We ran DFT (r2SCAN) on Ca2AuN [R-3m] and found that its Pugh ratio (K/G) is 1.82, its vl is 4.21 km s⁻¹, its shear-wave speed cs is 2.37 km s⁻¹, its Debye velocity is 2.64 km s⁻¹, its ΘD is 288 K and its minimal lattice thermal conductivity (k_min) is 0.67 W/(m·K). We ran DFT (r2SCAN) on NaCd4As3 [R-3m] and found that its Pugh ratio (K/G) is 1.93, its vl is 3.41 km s⁻¹, its shear-wave speed cs is 1.89 km s⁻¹, its Debye velocity is 2.10 km s⁻¹, its ΘD is 215 K and its minimal lattice thermal conductivity (k_min) is 0.47 W/(m·K). We ran r2SCAN+U on BaCo2V2O8 [I41/acd] and found that its Pugh ratio (K/G) is 2.05, its vl is 5.71 km s⁻¹, its shear-wave speed cs is 3.10 km s⁻¹, its Debye velocity is 3.46 km s⁻¹, its ΘD is 443 K and its minimal lattice thermal conductivity (k_min) is 1.2 W/(m·K). We ran r2SCAN+rVV10 on C10H8Cl2Fe [No. 15] and found that its Pugh ratio (K/G) is 1.75, its vl is 3.58 km s⁻¹, its shear-wave speed cs is 2.04 km s⁻¹, its Debye velocity is 2.27 km s⁻¹, its ΘD is 309 K and its minimal lattice thermal conductivity (k_min) is 0.89 W/(m·K). When TbCuSi [No. 194] is calculated with DFT (r2SCAN) (remark: metallic, and in good metals electrons carry most of the heat), the Pugh ratio (K/G) is 1.67, the vl is 4.96 km s⁻¹, the shear-wave speed cs is 2.86 km s⁻¹, the Debye velocity is 3.18 km s⁻¹, the ΘD is 357 K and the minimal lattice thermal conductivity (k_min) is 0.85 W/(m·K). When BaMnFeAs2 [No. 119] is calculated with DFT (r2SCAN), the Pugh ratio (K/G) is 1.70, the vl is 4.03 km s⁻¹, the shear-wave speed cs is 2.31 km s⁻¹, the Debye velocity is 2.57 km s⁻¹, the ΘD is 271 K and the minimal lattice thermal conductivity (k_min) is 0.61 W/(m·K). When zinc germanium phosphide [No. 115] is calculated with DFT (r2SCAN), the Pugh ratio (K/G) is 1.54, the vl is 6.15 km s⁻¹, the shear-wave speed cs is 3.63 km s⁻¹, the Debye velocity is 4.02 km s⁻¹, the ΘD is 442 K and the minimal lattice thermal conductivity (k_min) is 1.0 W/(m·K). As measured, ZnGeP2 (tetragonal, I-42d) has a Debye temperature of 428 K (single crystal). We ran DFT (r2SCAN) on CrPd6In [No. 123] (remark: metallic, and in good metals electrons carry most of the heat) and found that its Pugh ratio (K/G) is 3.33, its vl is 4.58 km s⁻¹, its shear-wave speed cs is 2.12 km s⁻¹, its Debye velocity is 2.39 km s⁻¹, its ΘD is 286 K and its minimal lattice thermal conductivity (k_min) is 0.79 W/(m·K). When CsRbZnSn [No. 11] is calculated with DFT (r2SCAN), the Pugh ratio (K/G) is 2.29, the vl is 2.30 km s⁻¹, the shear-wave speed cs is 1.21 km s⁻¹, the Debye velocity is 1.35 km s⁻¹, the ΘD is 116 K and the minimal lattice thermal conductivity (k_min) is 0.22 W/(m·K). When La2PtAl6 [No. 164] is calculated with DFT (r2SCAN) (remark: metallic, and in good metals electrons carry most of the heat), the Pugh ratio (K/G) is 2.46, the vl is 4.58 km s⁻¹, the shear-wave speed cs is 2.35 km s⁻¹, the Debye velocity is 2.63 km s⁻¹, the ΘD is 286 K and the minimal lattice thermal conductivity (k_min) is 0.69 W/(m·K). We ran r2SCAN+rVV10 on C8H10Mn3N8O10 [No. 14] and found that its Pugh ratio (K/G) is 1.98, its vl is 4.89 km s⁻¹, its shear-wave speed cs is 2.69 km s⁻¹, its Debye velocity is 2.99 km s⁻¹, its ΘD is 415 K and its minimal lattice thermal conductivity (k_min) is 1.2 W/(m·K). We ran DFT (r2SCAN) on CaHg3 [No. 194] (remark: metallic, and in good metals electrons carry most of the heat) and found that its Pugh ratio (K/G) is 4.74, its vl is 2.28 km s⁻¹, its shear-wave speed cs is 0.92 km s⁻¹, its Debye velocity is 1.05 km s⁻¹, its ΘD is 107 K and its minimal lattice thermal conductivity (k_min) is 0.27 W/(m·K). We ran DFT (r2SCAN) on SrCaTi2O6 [Cmcm] and found that its Pugh ratio (K/G) is 1.72, its vl is 8.54 km s⁻¹, its shear-wave speed cs is 4.89 km s⁻¹, its Debye velocity is 5.43 km s⁻¹, its ΘD is 715 K and its minimal lattice thermal conductivity (k_min) is 2.0 W/(m·K). We ran DFT (r2SCAN) on PtSn4 [Ccce] (remark: metallic, and in good metals electrons carry most of the heat) and found that its Pugh ratio (K/G) is 1.94, its vl is 3.59 km s⁻¹, its shear-wave speed cs is 1.98 km s⁻¹, its Debye velocity is 2.21 km s⁻¹, its ΘD is 228 K and its minimal lattice thermal conductivity (k_min) is 0.51 W/(m·K). When it is measured, the Debye temperature is 210 K (orthorhombic PtSn4-type, single crystal, calorimetric, specific heat). When SrCu2(TeO3)2Cl2 [P21] is calculated with DFT (r2SCAN), the Pugh ratio (K/G) is 1.99, the vl is 4.18 km s⁻¹, the shear-wave speed cs is 2.29 km s⁻¹, the Debye velocity is 2.56 km s⁻¹, the ΘD is 298 K and the minimal lattice thermal conductivity (k_min) is 0.75 W/(m·K). When HfZrNiSi2 [No. 12] is calculated with DFT (r2SCAN) (remark: metallic, and in good metals electrons carry most of the heat), the Pugh ratio (K/G) is 1.89, the vl is 5.97 km s⁻¹, the shear-wave speed cs is 3.32 km s⁻¹, the Debye velocity is 3.70 km s⁻¹, the ΘD is 440 K and the minimal lattice thermal conductivity (k_min) is 1.1 W/(m·K). We ran DFT (r2SCAN) on Sr2Pd2Ge [No. 43] (remark: metallic, and in good metals electrons carry most of the heat) and found that its Pugh ratio (K/G) is 2.36, its vl is 3.72 km s⁻¹, its shear-wave speed cs is 1.94 km s⁻¹, its Debye velocity is 2.17 km s⁻¹, its ΘD is 224 K and its minimal lattice thermal conductivity (k_min) is 0.51 W/(m·K). We ran r2SCAN+rVV10 on Nb(PF6)F4 [No. 2] and found that its Pugh ratio (K/G) is 2.20, its vl is 2.70 km s⁻¹, its shear-wave speed cs is 1.44 km s⁻¹, its Debye velocity is 1.60 km s⁻¹, its ΘD is 203 K and its minimal lattice thermal conductivity (k_min) is 0.56 W/(m·K). When LiPb2B5O10 [P21/m] is calculated with DFT (r2SCAN), the Pugh ratio (K/G) is 1.93, the vl is 4.37 km s⁻¹, the shear-wave speed cs is 2.42 km s⁻¹, the Debye velocity is 2.70 km s⁻¹, the ΘD is 358 K and the minimal lattice thermal conductivity (k_min) is 1.0 W/(m·K). When NaScB2O5 [P21/c] is calculated with DFT (r2SCAN), the Pugh ratio (K/G) is 1.66, the vl is 6.67 km s⁻¹, the shear-wave speed cs is 3.86 km s⁻¹, the Debye velocity is 4.28 km s⁻¹, the ΘD is 574 K and the minimal lattice thermal conductivity (k_min) is 1.6 W/(m·K). We ran DFT (r2SCAN) on TiVMoAl [No. 216] (remark: metallic, and in good metals electrons carry most of the heat) and found that its Pugh ratio (K/G) is 2.19, its vl is 6.43 km s⁻¹, its shear-wave speed cs is 3.42 km s⁻¹, its Debye velocity is 3.82 km s⁻¹, its ΘD is 460 K and its minimal lattice thermal conductivity (k_min) is 1.2 W/(m·K). We ran DFT (r2SCAN) on Li4PdSnO6 [No. 5] and found that its Pugh ratio (K/G) is 1.77, its vl is 6.01 km s⁻¹, its shear-wave speed cs is 3.41 km s⁻¹, its Debye velocity is 3.80 km s⁻¹, its ΘD is 534 K and its minimal lattice thermal conductivity (k_min) is 1.6 W/(m·K). When Sr2CuO2Br2 [I4/mmm] is calculated with r2SCAN+rVV10, the Pugh ratio (K/G) is 1.39, the vl is 4.08 km s⁻¹, the shear-wave speed cs is 2.47 km s⁻¹, the Debye velocity is 2.73 km s⁻¹, the ΘD is 303 K and the minimal lattice thermal conductivity (k_min) is 0.70 W/(m·K). When YTiIr2Ga [I-4m2] is calculated with DFT (r2SCAN) (remark: metallic, and in good metals electrons carry most of the heat), the Pugh ratio (K/G) is 5.94, the vl is 4.23 km s⁻¹, the shear-wave speed cs is 1.57 km s⁻¹, the Debye velocity is 1.78 km s⁻¹, the ΘD is 201 K and the minimal lattice thermal conductivity (k_min) is 0.59 W/(m·K).